DFT results

Within hybrid DFT (HSE06), α-ScO(OH) in Pnma is found to have a calculated band gap of 6.54 eV. Ca7Sn3O2 in Cmmm was studied in hybrid DFT (HSE06), where its calculated band gap equals 0.00 eV. monoclinic Na₃AlF₆ in P2₁/c was studied in hybrid DFT (HSE06), where its calculated band gap equals 9.53 eV. Within evGW0, rhombohedral Al₂(CN₂)₃ in R-3c is found to have a calculated band gap of 5.81 eV. Within hybrid DFT (HSE06), cubic Y₂MgTe₄ in Fd-3m is found to have a calculated band gap of 1.30 eV. triclinic PbAu₂F₈ in P-1 was studied in hybrid DFT (HSE06), where its calculated band gap equals 2.98 eV. Within hybrid DFT (HSE06), orthorhombic Mg₂CdS₃ in Cmc2₁ is found to have a calculated band gap of 3.70 eV. tetragonal Cu₂AlBS₄ in I-4 was studied in hybrid DFT (HSE06), where its calculated band gap equals 3.02 eV. orthorhombic PbBrCl in Pnma was studied in DD-r2SCANH with spin-orbit coupling, where its calculated band gap equals 4.26 eV. Within DFT (r2SCAN), hexagonal FeInO₃ in P6₃/mmc is found to have a calculated band gap of 1.32 eV. Within HSE06+D3, 1T-SnSe₂ is found to have a calculated band gap of 1.11 eV. Measurements on it find a band gap of 0.97 eV (CdI2 type, single crystal, 300 K, indirect, forbidden transitions, optical absorption edge). beta-GaTe was studied in r2SCAN+rVV10, where its calculated band gap equals 0.50 eV. In experiments on GaTe (P63/mmc), the smallest direct gap is 1.45 eV (film, optical transmission). Within r2SCAN+rVV10, defect chalcopyrite HgAl₂S₄ is found to have a calculated band gap of 2.56 eV. monoclinic HfS₃ in P2₁/m was studied in DD-r2SCANH with spin-orbit coupling, where its calculated band gap equals 2.30 eV. Experiment gives it an optical gap of 2.8 eV (ZrSe3 type, optical absorption). monoclinic InSb₃Te₆ in P2₁/m was studied in hybrid DFT (HSE06), where its calculated band gap equals 0.46 eV. Within HSE06+D3, tetragonal GeTe₂ in I-42d is found to have a calculated band gap of 0.33 eV. Experiment gives GeTe2 (phase not stated) an optical gap of 0.82 eV (film, annealed at 100 °C, partly crystallised, Tauc plot). Within hybrid DFT (HSE06), monoclinic Ge₄SiS₆ in Cc is found to have a calculated band gap of 2.18 eV. KNaSmTaO5 in P4/nmm was studied in hybrid DFT (HSE06) (remark: 4f levels left out), where its calculated band gap equals 5.08 eV. Within r2SCAN+rVV10, FeSi-type RuSi in P213 is found to have a calculated band gap of 0.30 eV. In experiments on it, the band gap is 0.26 eV (electrical transport). Within r2SCAN+rVV10, hexagonal HoInO₃ in P6₃cm (remark: 4f levels left out) is found to have a calculated band gap of 2.55 eV. orthorhombic Zr₃WN₆ in Cmc2₁ was studied in DD-r2SCANH with spin-orbit coupling, where its calculated band gap equals 2.64 eV. Within hybrid DFT (HSE06), rhombohedral SrC₂O₂N₂ in R3c is found to have a calculated band gap of 5.38 eV. Within r2SCAN+rVV10, orthorhombic TmBO₃ in Ama2 (remark: 4f levels left out) is found to have a calculated band gap of 5.15 eV. BaPo in Fm-3m was studied in DD-r2SCANH with spin-orbit coupling, where its calculated band gap equals 1.81 eV. Within TASK, stannite Cu2CdSnS4 in I-42m is found to have a calculated band gap of 0.77 eV. Measurements on it find a band gap of 1.29 eV (stannite, direct). LiLa4CuO8 in Cmmm was studied in hybrid DFT (HSE06), where its calculated band gap equals 2.68 eV. SrZn2O3 in Immm was studied in hybrid DFT (HSE06), where its calculated band gap equals 2.99 eV. rhombohedral ZnAlSbTe in R3m was studied in HSE06 with spin-orbit coupling, where its calculated band gap equals 1.81 eV. Within DFT (r2SCAN), tetragonal Mg₂NiIr₅B₂ in P4/mbm is found to have a calculated band gap of 0.00 eV. zircon-type ZrSiO₄ was studied in an optimally tuned hybrid with spin-orbit coupling, where its calculated band gap equals 7.62 eV. As measured, ZrSiO4 (I41/amd) has a band gap of 6.5 eV (body-centred tetragonal, approximate experimental value). Within hybrid DFT (HSE06), Ba2Zn3F10 in C2/m is found to have a calculated band gap of 7.09 eV. hexagonal Nb₂InB in P6₃/mmc was studied in DFT (r2SCAN), where its calculated band gap equals 0.00 eV.